Calculated properties

Q: What does DFT-LDA give for ZrSnS₂Se₂ (Pm, No. 6)?
A: The volume is 23.6 Å^3/atom.

Q: What does r2SCAN meta-GGA give for ZnCdHg₂S₃Se (Pmm2, No. 25)?
A: The volume is 24.9 Å^3/atom.

Task: estimate the DFT (PBEsol) result for Cd₃Zn₂S₃Te₂ (P1, No. 1).
Answer: volume 25.6 Å^3/atom

Task: estimate the DFT (PBE) result for beta-Sn3N4 (P63/m).
Answer: volume 17.1 Å^3/atom

Task: estimate the r2SCAN meta-GGA result for Na2BiSbO6 (R3).
Answer: volume 13.6 Å^3/atom

Q: What does PBE+D3(BJ) give for MgNSe₃ (R3̄, No. 148)?
A: The volume is 19.7 Å^3/atom.

Q: What does DFT (PBE) give for Zn₃CdSe₄ (zinc cadmium selenide) (P4̄3m, No. 215)?
A: The volume is 25.1 Å^3/atom.

Q: What does DFT (PBE) give for NaCuO2 (C2/m)?
A: The volume is 12.2 Å^3/atom.
Experimentally, it has a volume of 11.45 Å³/atom (diffraction).

Q: What does DFT (PBE) give for VMoPt₄ intermetallic (C2/m, No. 12)?
A: The volume is 15.0 Å^3/atom.

Q: What does PET-MAD-S 1.6+D3(BJ) (machine-learned potential) give for LiAgIn2S4 (C2)?
A: The volume is 23.2 Å^3/atom.

Task: estimate the DFT (PBE) result for marcasite-type FeSe2 (Pnnm) (remark: doubtful).
Answer: volume 16.7 Å^3/atom
In experiments on it, the volume is 16.48 Å³/atom (50 K, diffraction).

Q: What does DFT (PBEsol) give for FePd intermetallic (P6₃/mmc, No. 194)?
A: The volume is 13.2 Å^3/atom.

Task: estimate the DFT (PBEsol) result for LiBiBa₆N₂ (lithium bismuth barium nitride) (P6̄m2, No. 187).
Answer: volume 35.0 Å^3/atom

Task: estimate the DFT (PBEsol) result for CsK intermetallic (P4/mmm, No. 123).
Answer: volume 86.3 Å^3/atom

Task: estimate the optB88-vdW result for RuO₂ (ruthenium oxide) (P4₂/mnm, No. 136).
Answer: volume 10.7 Å^3/atom
As measured, it has a volume of 10.46 Å³/atom (diffraction).

Task: estimate the PET-OMat-S (machine-learned potential) result for Li (Fm3̄m, No. 225).
Answer: volume 20.1 Å^3/atom
Experiment gives it a volume of 21.35 Å³/atom (diffraction).